Computed values

Within mBEEF, AsFeMn₂ (F4̄3m) (remark: doubtful) is found to have a mean density of states in a window of roughly ±0.4 eV centred on E_F of 0.470 states/eV per atom, a spin polarization near E_F of 83.42 % and a largest local magnetic moment (spin contribution) of 3.040 Bohr magnetons. Experiment gives FeAl (Pm-3m) an ordered moment of 0 μB (for Fe). iron monoaluminide (Pm3̄m) was studied in DFT (LDA), where its mean density of states in a window of roughly ±0.4 eV centred on E_F equals 1.238 states/eV per atom, its spin polarization near E_F equals -48.33 % and its largest local magnetic moment (spin contribution) equals 0.660 Bohr magnetons. Within DFT-HSE06, N₂V₂WZr (Pmma) is found to have a mean density of states in a window of roughly ±0.4 eV centred on E_F of 0.362 states/eV per atom. NbSe₈W₃ (Pmm2) was studied in GFN1-xTB (tight binding), where its mean density of states in a window of roughly ±0.4 eV centred on E_F equals 0.363 states/eV per atom. Within DFT-r2SCAN, a neutral Se vacancy in ScSe₂Y (P3̄m1) (cell size N_atoms = 36) is found to have a mean density of states in a window of roughly ±0.4 eV centred on E_F of 0.638 states/eV per atom. Within DFT-r2SCAN, BiO₂Y₂ (I4/mmm) is found to have a mean density of states in a window of roughly ±0.4 eV centred on E_F of 0.133 states/eV per atom. Within DFT-PBEsol, Hg substituting for Al (next to 6 Al and 6 Nb) in HfNb7Al2C6 (P3m1) (25% Hg) is found to have a mean density of states in a window of roughly ±0.4 eV centred on E_F of 0.272 states/eV per atom. A Mn-for-Ni substitution (next to 12 Ni) in Ni₅Pd₃ (R3̄m) (Mn doping level: 5%) was studied in DFT-PBEsol, where its mean density of states in a window of roughly ±0.4 eV centred on E_F equals 1.425 states/eV per atom, its spin polarization near E_F equals -55.36 %, its net spin magnetization integrated over the cell equals 19.95 Bohr magnetons and its largest local magnetic moment (spin contribution) equals 3.264 Bohr magnetons. Neutral interstitial Sn in Sn₂Sr₃Zn₂ (Immm) (cell size N_atoms = 35) was studied in DFT-r2SCAN, where its mean density of states in a window of roughly ±0.4 eV centred on E_F equals 0.414 states/eV per atom. Within DFT-HSE06, IrTiV₂ (F4̄3m) is found to have a mean density of states in a window of roughly ±0.4 eV centred on E_F of 0.682 states/eV per atom. A Cd-for-Ca substitution in AgAu₂Ca₂In₃Y (Cm) (1 out of 6) was studied in AM05, where its mean density of states in a window of roughly ±0.4 eV centred on E_F equals 0.479 states/eV per atom. Within DFT-PBEsol, CoGa₃Hf₃ (C2/m) is found to have a mean density of states in a window of roughly ±0.4 eV centred on E_F of 0.680 states/eV per atom, a Hill-averaged shear modulus G_H of 63.31 GPa, a VRH-averaged elastic modulus E of 165.3 GPa, a VRH Poisson's ratio of 0.305, an isotropic aggregate V_P of 4.470 km s⁻¹ and a transverse sound velocity v_t of the polycrystalline aggregate of 2.365 km s⁻¹.